{"formula": "α-FeSi2", "case": "Pt incorporated on the Si sublattice, 25% Pt-doped", "xc": "DFT (r2SCAN)", "density of states within about 0.4 eV of the Fermi level [states/eV per atom]": 0.779}
{"formula": "Rh8Ta", "sg": "I4/mmm", "xc": "N12", "remark": "doubtful: it includes the strain energy of another functional's geometry", "formation energy [eV per atom]": -0.24}
{"formula": "η-Cu3Ti3O", "xc": "r2SCAN+rVV10", "density of states within about 0.4 eV of the Fermi level [states/eV per atom]": 0.857}
{"formula": "SnAg2BaS3Se", "sg": "P1", "xc": "DFT (PBEsol)", "volume [Å³ per atom]": 25.0}
{"formula": "orthorhombic CuGeO3", "case": "Mg incorporated on the Cu sublattice, 12.5% Mg-doped", "xc": "r2SCAN+D3(BJ)", "remark": "not the ground state", "net spin moment of the cell [μB]": 7, "largest spin moment on one atom [μB]": 0.716}
{"formula": "YInO3", "sg": "P63cm", "case": "W substituting for In, 1 in 6", "xc": "hybrid DFT (HSE06)", "calculated widest gap near the Fermi level [eV]": 1.741, "calculated gap between filled and empty levels [eV]": 0.922, "net spin moment of the cell [μB]": 1, "expt.": "undoped YInO3 (P63cm): band gap 3.8 eV (powder, diffuse reflectance edge)"}
{"formula": "W8Ta2Ti", "case": "slab model of the (001) surface, thickness t ≈ 14 Å (ordered-cell indices)", "xc": "DFT (r2SCAN)", "density of states within about 0.2 eV of the Fermi level [states/eV per atom]": 0.703}
{"formula": "FeHf6Se2", "sg": "P31m", "case": "neutral missing Hf atom (14-fold site), 27-atom cell, μi = μi(pure element)", "xc": "r2SCAN-L", "remark": "doubtful: it includes the strain energy of another functional's geometry", "formation energy [eV]": 2.07}
{"formula": "TiGe3O8", "sg": "P2/m", "case": "neutral missing O atom (site 1 of 4), 48-atom simulation cell", "xc": "hybrid DFT (HSE06)", "mean outward shift of the defect site's first shell of neighbours [Å]": 0.012, "largest shift of a host atom [Å]": 0.192}
{"formula": "KH2MnPO5", "sg": "Pmn21", "case": "(100) surface, 8.5 Å film", "xc": "mTASK", "remark": "not the ground state", "magnetic moment [μB per atom]": 0.50}
{"formula": "4H-SnS2", "sg": "P6_3mc", "xc": "ωB97X", "calculated widest gap near the Fermi level [eV]": 6.513, "calculated gap between filled and empty levels [eV]": 6.513, "expt.": "band gap 2.22 eV (4-layer polytype, optical absorption)"}
{"formula": "ordered TiTa0.5Nb1.5", "sg": "P-1", "case": "(001)-oriented surface, 13.8 Å thick layer", "xc": "PET-OMat-S (machine-learned potential)", "surface energy [J/m²]": 1.89}
{"formula": "Zn7MgS5Se3", "sg": "Cm", "case": "Te incorporated on the S sublattice (site 3 of 5), 1 in every 10 substituted", "xc": "hybrid DFT (HSE06)", "remark": "doubtful: it includes the strain energy of another functional's geometry", "substitution energy [eV]": 0.96}
{"formula": "Ag3PTe4", "sg": "Pmn2_1", "case": "(100)-oriented surface, 13.0 Å thick layer", "xc": "SOGGA", "ionization energy [eV]": 4.45}
{"formula": "PtPd8Te6", "sg": "P1", "case": "far configuration", "xc": "hybrid DFT (HSE06)", "remark": "doubtful: it includes the strain energy of another functional's geometry", "interaction energy of the pair (negative for attraction) [eV]": 0.106}
{"formula": "AgNaF4", "sg": "I4/mcm", "xc": "DFT (PBEsol)", "calculated widest gap near the Fermi level [eV]": 3.839, "calculated gap between filled and empty levels [eV]": 1.479}
{"formula": "CaSrRb2As2", "sg": "P-4m2", "case": "neutral Rb-on-Sr antisite defect, 24-atom simulation cell", "xc": "DFT-LDA", "net spin moment of the cell [μB]": 0.999, "largest spin moment on one atom [μB]": 0.087}
{"formula": "α2-AlTi3", "case": "Li incorporated on the Ti sublattice, 1 in every 18 substituted", "xc": "hybrid DFT (HSE06)", "calculated gap between filled and empty levels [eV]": 0.000}
{"formula": "SrTaNO2", "sg": "I4cm", "xc": "MACE-MPA-0+D3(BJ) (machine-learned potential)", "volume [Å³ per atom]": 13.3}
{"formula": "Ag6LaBa2", "sg": "P6/mmm", "case": "(10-10)-oriented surface, 21.6 Å thick layer", "xc": "AM05", "remark": "doubtful", "density of states within about 0.2 eV of the Fermi level [states/eV per atom]": 0.591}
{"formula": "AlAg2Mn2S6", "sg": "C2/m", "xc": "HSEsol", "calculated band gap [eV]": 0.00}
{"formula": "Mg3SeTe2", "sg": "Cc", "xc": "WC", "electron effective mass [electron masses]": 0.17}
{"formula": "ZrCrAlC", "sg": "P-6m2", "case": "(11-20) surface, 7.7 Å film", "xc": "DFT (PBEsol)", "density of states within about 0.2 eV of the Fermi level [states/eV per atom]": 0.679, "spin polarisation near the Fermi level [%]": 9.40, "largest spin moment on one atom [μB]": 1.488}
{"formula": "NiIrGe2", "sg": "Pmc2_1", "case": "(010)-oriented surface, 11.9 Å thick layer", "xc": "LDA (VWN)", "density of states within about 0.2 eV of the Fermi level [states/eV per atom]": 0.357}
{"formula": "BaRhO6I", "sg": "P312", "case": "(11-20) surface, 5.2 Å film", "xc": "DFT (PBEsol)", "surface energy [J/m²]": 0.65}
{"formula": "Sn8Ni7", "sg": "P2/m", "xc": "hybrid DFT (HSE06)", "density of states within about 0.4 eV of the Fermi level [states/eV per atom]": 0.284}
{"formula": "ScO2", "sg": "C2/m", "case": "Se substituting for O (next to 4 Sc), 1 in 16", "xc": "evGW@r2SCAN", "calculated widest gap near the Fermi level [eV]": 5.480, "calculated gap between filled and empty levels [eV]": 5.480}
{"formula": "Cr5MgTe6Se2", "sg": "R3m", "xc": "DFT (r2SCAN)", "volume [Å³ per atom]": 25.8}
{"formula": "VSiC2", "sg": "P3m1", "case": "Bi incorporated on the Si sublattice (site 2 of 3), 1 in every 12 substituted", "xc": "vdW-DF-cx", "remark": "doubtful: it includes the strain energy of another functional's geometry", "substitution energy [eV]": 3.76}
{"formula": "ordered PtS1.5Se0.5", "sg": "P3m1", "case": "neutral missing Pt atom (site 2 of 4), 36-atom simulation cell", "xc": "rVV10", "density of states within about 0.4 eV of the Fermi level [states/eV per atom]": 0.351}
{"formula": "Hf3TaS4Se4", "sg": "Cm", "case": "neutral Se-on-S antisite (site 2 of 4), 24-atom cell, from the pure elements", "xc": "HSE06+D3(BJ)", "remark": "doubtful: it includes the strain energy of another functional's geometry", "formation energy [eV]": 0.53}
{"formula": "Ga3InAu4La2", "sg": "P-4m2", "case": "neutral missing Au atom (site 3 of 3), 30-atom cell, μi = μi(pure element)", "xc": "DFT (PBEsol)", "formation energy [eV]": 1.43}